First-principles data

DFT-r2SCAN predicts that ScNaK2Sb2 in Ibam, no. 72 has a volume per atom of 34.9 Å³/atom. DFT-r2SCAN gives tetragonal tungsten disilicide a volume per atom of 13.4 Å³/atom. In experiments on it, the volume is 13.48 Å³/atom (diffraction). DFT-r2SCAN predicts that Y2CaC in P-3m1, no. 164 has a volume per atom of 27.3 Å³/atom. r²SCAN+rVV10 gives BaSb in C2/m a volume per atom of 39.5 Å³/atom. r²SCAN+rVV10 predicts that CuLiO2 in Imm2, no. 44 has a volume per atom of 10.6 Å³/atom. r²SCAN+rVV10 gives UNI in P4/nmm, no. 129 a volume per atom of 24.0 Å³/atom. Experiment gives it a volume of 24.43 Å³/atom (diffraction). DFT-r2SCAN gives Fe2CuNaTe4 in Cm, no. 8 a volume per atom of 30.2 Å³/atom. r²SCAN+rVV10 predicts that NaTiF5 in P21/c has a volume per atom of 12.9 Å³/atom. DFT-PBE predicts that HfCs2Te3 in Cmcm, no. 63 has a volume per atom of 43.6 Å³/atom. DFT-r2SCAN gives silver tricyanomethanide in Ima2, no. 46 a volume per atom of 15.6 Å³/atom. r²SCAN0 gives KLiBeF4 in P63 a volume per atom of 13.2 Å³/atom. r²SCAN+rVV10 gives BiSrAgTe3 in Cmcm, no. 63 a volume per atom of 31.1 Å³/atom.